DFT results

Task: estimate the r2SCAN meta-GGA result for Cu2GeSe3 (copper germanium selenide) [Cc, #9].
Answer: bulk modulus 68 GPa

Task: estimate the r2SCAN meta-GGA result for the (100) surface of Ca2GeO4 (calcium orthogermanate) [Pnma, #62].
Answer: surface energy σ 1.0 J/m²

Task: estimate the r2SCAN meta-GGA result for Y11Ni4Al9 [Cmmm].
Answer: shear elastic modulus 42 GPa and Young's modulus 107 GPa

Task: estimate the r2SCAN meta-GGA result for ordered Hf1.5Ti0.5N [C2/m, #12] (remark: the magnetic order is undecided).
Answer: total magnetic moment per atom 0.0 μB/atom

Task: estimate the r2SCAN meta-GGA result for Ca3Ga2Ge3O12 garnet(110) surface.
Answer: IP 6.4 eV

Q: What does HSE06 hybrid DFT give for BaPbAl4O8 [Imm2]?
A: The formation energy per atom is -2.9 eV/atom.

Q: What does DD-r²SCANH with spin-orbit coupling give for AgCd2InSe4 [I-42m]?
A: The smallest vertical gap relative to the band gap Eg, both from DD-r2SCANH is 0.00 eV.

Task: estimate the r²SCAN+rVV10 result for CuCl2 (copper(II) chloride) [P-1, #2].
Answer: V/N 20 Å^3/atom
Measurements on CuCl2 (C2/m) find a volume of 21.92 Å³/atom (diffraction).

Q: What does r2SCAN meta-GGA give for Ta2MgN3(11-21) surface [P63/mcm, #193]?
A: The surface energy σ is 2.6 J/m².

Task: estimate the HSE06 hybrid DFT result for Ca2MoO4 [Pbca].
Answer: V/N 13 Å^3/atom

Task: estimate the r2SCAN meta-GGA result for Al13Fe3(31-42) surface [R3c, #161] (no spin).
Answer: surface energy σ 1.5 J/m²

Q: What does r²SCAN+U give for VMgO3 [Cmcm, #63]?
A: The shear elastic modulus is 37 GPa and the Young's modulus is 100 GPa.